Computed values

Task: estimate the r2SCAN+rVV10 result for the (100) surface of tetragonal ScNiC₂ in #129 (film thickness 10.0 Å).
Answer: computed Eg 0.00 eV

Task: estimate the HSE06+D3 result for a sheet of Re2SSe3 in P-1 (2 layers).
Answer: computed Eg 1.91 eV

Q: What does r2SCAN+SOC give for Sn incorporated on the Ge sublattice (Sn_{Ge}) (7-fold site) in orthorhombic Pt₃Ge₂ in #63 (site fraction 1/12) (remark: doubtful: it includes the strain energy of another functional's geometry)?
A: The substitutional energy is 0.19 eV.

When Ti2Sn (P63/mmc) is measured, the volume is 17.81 Å³/atom (diffraction).
Task: estimate the PET-OMAD-S (machine-learned potential) result for hexagonal Ti₂Sn in #194.
Answer: average volume per atom 17.7 Å3/atom

Q: What does HISS give for tetragonal Y₅InTe₄ in #87?
A: The electronic density of states near the Fermi level (within about 0.2 eV) is 0.323 states/eV per atom.

Task: estimate the r2SCAN+SOC result for a neutral vanadium vacancy defect (Va_{V}) (site 1 of 2) in rhombohedral ZrV₃C₄ in #166 (32-atom cell, chemical potentials of the pure elements).
Answer: formation enthalpy 6.00 eV

Task: estimate the DFT (PBEsol) result for the (100) surface of monoclinic MgPb₄Se₅ in #12 (film thickness 18.3 Å).
Answer: E_vac − E_VBM 4.39 eV

Q: What does LAK give for the (100) surface of monoclinic Ca₂MoO₅ in #5 (film thickness 12.9 Å) (remark: doubtful: it includes the strain energy of another functional's geometry)?
A: The surface energy is 1.15 J m⁻².